Ni2Co7Fe in P3m1
functional: HSE12s
remark: doubtful: the run may have ended in a false, metastable or unconverged electronic or spin state
density of states within about 0.4 eV of the Fermi energy: 0.339 states/eV per atom
spin polarisation of the electronic states near the Fermi level: -41.20 %
max. atomic spin moment ms: 3.117 Bohr magnetons

cubic BaZrO3 in Pm-3m, Hf substituting for Ba, 1 in 8
functional: r2SCAN
remark: doubtful: the moment doesn't fit the electron count, so bands are partly filled on this k-mesh
theoretical largest energy gap near the Fermi level: 3.575 eV
theoretical E_gap (HOMO-LUMO): 0.000 eV
experimental value: undoped BaZrO3 (cubic perovskite, Pm-3m): band gap 4.74 eV (UV-visible transmittance)

Pt7Cu2 in P-31m, neutral B interstitial, 27-atom cell
functional: r2SCAN+SOC
density of states within about 0.4 eV of the Fermi energy: 0.832 states/eV per atom

TiZr2Te6, neutral titanium on the zirconium site (Ti_Zr) in a sheet, 27 atoms per supercell, pure elements as reference
functional: r2SCAN
defect formation energy: 0.8 eV

Ac4CoCl5 in Immm, (100) surface, 4.0 Å film
functional: HSE06
remark: doubtful: this k-mesh is coarse for a metal
conduction band minimum below the vacuum level: 2.5 eV

(100) dicalcium plumbide surface in Pnma, 7.4 Å thick film
functional: HSE06
theoretical Eg: 0.5 eV
experimental value: bulk Ca2Pb (Pnma): band gap 0.46 eV (temperature dependence of resistivity)

beta-germanium nitride, tellurium substitutional on germanium (Te_Ge), 1 out of 12
functional: r2SCAN+SOC
remark: doubtful: it includes the strain energy of another functional's geometry
substitution energy E_sub: 5.2 eV

Rb2TeO2F4 in C2/m, (110) surface, 5.2 Å film
functional: PBEsol
valence band maximum below the vacuum level: 5.5 eV